Simulation summary

- In4Al2P3Sb2As (space group R3): r2SCAN meta-GGA volume 27.1 Å³/atom
- Cs4Pb2Cl4I3Br (space group Amm2): r2SCAN meta-GGA volume 43.8 Å³/atom
- CZGSe (space group Fmm2): MACE-MPA-0 (machine-learned potential) volume 22.6 Å³/atom [lab value: Cu2ZnGeSe4 (I-42m): volume 21.73 Å³/atom (diffraction)]
- Hf3SiO8 (space group Immm): SevenNet-l3i5 (machine-learned potential) volume 11.5 Å³/atom
- In3Al2As3Sb2 (space group Imm2): r2SCAN+D3(BJ)-ATM volume 28.3 Å³/atom
- HfTaW2C4 (space group P-1): r2SCAN meta-GGA volume 11.0 Å³/atom
- FeNiGe4 (space group Cmmm): DFT (PBEsol) volume 16.6 Å³/atom
- hafnium monosilicide (space group C2/c): SevenNet-0 (machine-learned potential) volume 17.2 Å³/atom [lab value: HfSi (Pnma): volume 16.97 Å³/atom (diffraction)]
- LaRhNiSnSb (space group P4/nmm): DFT (PBEsol) volume 20.1 Å³/atom
- CuAg3Nb4O12 (space group P1): SevenNet-0 (machine-learned potential) volume 12.5 Å³/atom
- Pt5CdSi (space group P4/mmm): HSE06 hybrid DFT volume 15.8 Å³/atom
- Sc4TlIn3Se8 (space group R-3m): r2SCANh+SOC volume 25.7 Å³/atom
- Sn4Cd4S4TeSe3 (space group Fmm2): DFT (PBEsol) volume 23.7 Å³/atom
- LaYFe2CGe2 (space group Cm): vdW-DF3-opt2 volume 16.9 Å³/atom
- Sc2HfPd3Ge3 (space group Amm2): DFT (PBEsol) volume 16.6 Å³/atom
- Mg6ZnGa2 (space group P-62m): DFT (PBEsol) volume 19.4 Å³/atom